Simulation summary

- bcc tantalum: DFT (PBEsol) density of states N(E) averaged over approximately EF ± 0.2 eV 1.289 states/eV per atom, mean Fermi velocity ⟨vF⟩ 6.196 10⁵ m/s, G_Hill 72.24 GPa, Hill Young's modulus EH 193.9 GPa, single-crystal elastic constant C11 284.1 GPa, single-crystal elastic constant C12 165.3 GPa; vs experiment: shear modulus 68.9 GPa (293 K, isotropic aggregate), Young's modulus 190 GPa (wire, 0.08 mm diameter), C11 267 GPa (bcc), C12 161 GPa (single crystal, 300 K)
- WZrS4, sheet, +0.5% uniaxial strain in its plane, at right angles to a shortest lattice vector: DFT (PBEsol) work function 6.10 eV
- SnSi4Ge5 [R3m, no. 160], -0.5% equibiaxial strain in (10-10): PET-OMat-S (machine-learned potential) volume per atom 23.2 Å³ per atom
- Sr2SnNbO6 (strontium tin niobium oxide) [P4/mmm, no. 123]: SevenNet-0 (machine-learned potential) single-crystal elastic constant C44 52.73 GPa, Poisson's ratio (Hill) 0.286, polycrystalline longitudinal elastic wave velocity vl 6.375 km s⁻¹, polycrystalline transverse sound velocity 3.487 km s⁻¹, Debye temperature ΘD from the average sound velocity 480.8 K
- scheelite yttrium niobate: DFT (PBE) heat of formation -3.21 eV atom⁻¹
- Hg2AsF [P-6m2, no. 187]: PET-MAD-S 1.6 (machine-learned potential) volume per atom 23.4 Å³ per atom
- fluorite-type PtAl2 [Fm-3m], +2% biaxial strain in the (001) plane: DFT (PBEsol) volume per atom 17.4 Å³ per atom; vs experiment: unstrained PtAl2 (Fm-3m): volume 17.20 Å³/atom (diffraction)
- TiPtSi (titanium platinum silicide) [Pnma, no. 62], in the ZrPtSi lattice: SevenNet-l3i5 (machine-learned potential) G_Hill 31.63 GPa, Hill Young's modulus EH 84.99 GPa
- NbMoAl4 [F222]: MACE-MPA-0 (machine-learned potential) volume per atom 16.0 Å³ per atom
- Pb2SeTe [R-3m, no. 166], -1% equibiaxial strain in (0001): PET-OMat-S (machine-learned potential) volume per atom 32.3 Å³ per atom
- Mn-Rh-Co compound Mn2RhCo [Fm-3m, no. 225]: DFT (PBEsol) heat of formation 0.00 eV atom⁻¹
- barium manganese tantalate (Ba3MnTa2O9) [P-3m1, no. 164]: PBE+U heat of formation -3.31 eV atom⁻¹
- W3MoGeSi7 [Cm]: r2SCAN+rVV10 density of states N(E) averaged over approximately EF ± 0.4 eV 0.107 states/eV per atom
- HfSnO4 (hafnium tin oxide) [Cmmm, no. 65]: AM05 (remark: doubtful: it includes the strain energy of another functional's geometry) structural energy difference relative to the P-4m2 form -75.14 meV per atom
- monoclinic indium germanate, at p = 12 GPa: revPBE volume per atom 12.7 Å³ per atom; vs experiment: In2Ge2O7 (C2/m) at ambient pressure: volume 12.73 Å³/atom (300 K, diffraction)
- Al5GaN6 (aluminum gallium nitride) [P3m1, no. 156]: MACE-MPA-0+D3(BJ) (machine-learned potential) K0 182 GPa
- TaNbO5 (tantalum niobium oxide) [Pm, no. 6]: HSE06@PBE calculated electronic band gap 3.63 eV
- AlSi2TaO8 [I-4m2, no. 119]: HSEsol calculated electronic band gap 5.62 eV
- HfSTe, 2D slab, strained +1% along both in-plane axes: MACE-MPA-0 (machine-learned potential) energy relative to the unstrained structure 1.602 meV per atom, average in-plane stress (tensile positive) 0.597 N/m
- Ru-Co-Al compound RuCoAl2 [I4/mmm, no. 139]: MACE-MPA-0 (machine-learned potential) K0 196 GPa
- K-Ag-Bi compound K3Ag3Bi2 [P-6m2, no. 187]: PET-OMat-S (machine-learned potential) single-crystal elastic constant C11 -29.98 GPa, single-crystal elastic constant C12 87.13 GPa, single-crystal elastic constant C13 9.02 GPa, single-crystal elastic constant C33 18.20 GPa, single-crystal elastic constant C44 -1.48 GPa
- Ca2BiTaO6 [I4/m]: BLYP calculated electronic band gap 2.48 eV
- Fe7Co6Ni [P2/m]: WC total magnetic moment per atom 2.19 μB/atom
- PbZnSeTe [Pmm2]: BLYP+D3 (remark: without LO-TO splitting) top zone-centre optical mode 204 cm^-1
- NbVO4 (niobium vanadium oxide) [I41md, no. 109]: r2SCAN meta-GGA (remark: doubtful: it includes the strain energy of another functional's geometry) heat of formation -2.74 eV atom⁻¹
- GeSiN2O [P21, no. 4], +1% uniaxial strain parallel to [010]: DFT (PBEsol) calculated electronic band gap 3.64 eV
- SnZrO3 (tin zirconium oxide) [R3m, no. 160]: DFT (PBEsol) heat of formation -2.53 eV atom⁻¹
- ZnSn5O6 (zinc tin oxide) [P4mm, no. 99]: PBE+D3(BJ) orientationally averaged effective hole mass (harmonic average) 1.257 m₀
- SbO [Pm-3m, no. 221]: r2SCAN+rVV10 volume per atom 16.3 Å³ per atom
- Ba3ZrTi2O9 (barium zirconium titanium oxide) [P4mm, no. 99]: HSE06 hybrid DFT calculated electronic band gap 3.23 eV
- indium niobate (InNbO4) [P-4m2, no. 115], at p = 4 GPa: DFT-LDA (remark: doubtful) average electron effective mass 0.67 m₀
- Y2Pd2BiSb [R3m]: PET-OMat-S (machine-learned potential) G_Hill 41.31 GPa, Hill Young's modulus EH 106.2 GPa, single-crystal elastic constant C11 139.6 GPa, single-crystal elastic constant C12 55.24 GPa, single-crystal elastic constant C13 52.24 GPa, single-crystal elastic constant C33 142.4 GPa